DFT results

HSE06 hybrid DFT run on wurtzite indium arsenide, substitutional Ta impurity at the In site (Ta_In), x_Ta = 4.17% (remark: doubtful: a hybrid seldom loses a moment, so this one has probably kept a false state from its start) finished: computed largest energy gap near the Fermi level = 0.568 eV, total spin magnetic moment of the cell = 0.000 μB, maximum spin magnetic moment on a single atom = 0.000 μB [expt.: InAs (wurtzite, P63mc): band gap = 0.48 eV (nanostructure, 10 K, polarized photocurrent spectroscopy)]
MACE-MPA-0 (machine-learned potential) run on tetragonal ordered Mg0.5Zn0.5Zr2 (#123), substitutional Hf impurity at the Zr site (Hf_Zr) (next to 4 Mg and 8 Zr), substituted fraction x = 1/16 (remark: doubtful: it relaxed to a cell whose proportions differ from the given one's by over 8%) finished: substitution energy E_sub = 0.1 eV
r2SCAN+D3(BJ)-ATM run on tetragonal PdAuIn4 (#123) finished: atomic volume = 22 A^3/atom
HSE12s run on Mn5Si3-type Zr5Si3 (P63/mcm), Mn substituting for Si, 1 in 12 finished: density of states N(E) averaged over approximately E_F ± 0.4 eV = 0.418 states/eV per atom, near-E_F spin polarization = -4.12 %, total spin magnetic moment of the cell = 4.59 μB, maximum spin magnetic moment on a single atom = 4.494 μB
r2SCAN meta-GGA run on monoclinic Fe2Pt2Ni5 (#12) finished: density of states N(E) averaged over approximately E_F ± 0.2 eV = 0.795 states/eV per atom, near-E_F spin polarization = -62.01 %, maximum spin magnetic moment on a single atom = 3.167 μB
rVV10 run on monoclinic BiSb3Se4Cl4 (#8) finished: m_e* = 0.29 m0
DFT-LDA run on monoclinic In2Sb2SeTe5 (#8), neutral Te antisite on the In site (Te_In) (6-fold site), 30-atom cell, μ_i = μ_i(pure element) (remark: doubtful: it includes the strain energy of another functional's geometry) finished: ΔE_f = 1.0 eV
HSEsol run on Sc5Ru4Pt (P4/mmm), (101) surface, 12.5 Å film finished: WF = 3.5 eV
DFT (PBEsol) run on hexagonal SrMg6Au4 (#187), neutral Mg antisite on the Au site (Mg_Au) (9-fold site), 33-atom cell, μ_i = μ_i(pure element) finished: ΔE_f = 2.5 eV
r2SCAN+rVV10 run on monoclinic TlNbOBr4 (#5), sheet, 2 ML finished: cleaving energy = 0.3 J/m2
HSE06 hybrid DFT run on tetragonal Ti4RuFe3(1 1 0) (#123), 4.2 Å thick (remark: doubtful: it includes the strain energy of another functional's geometry) finished: E_surf = 3.1 J/m2
r2SCAN+rVV10 run on VPt3S2Se6, Rh substituting for Pt (site 3 of 3) in a sheet, 16.7% Rh finished: VBM depth below vacuum = 5.7 eV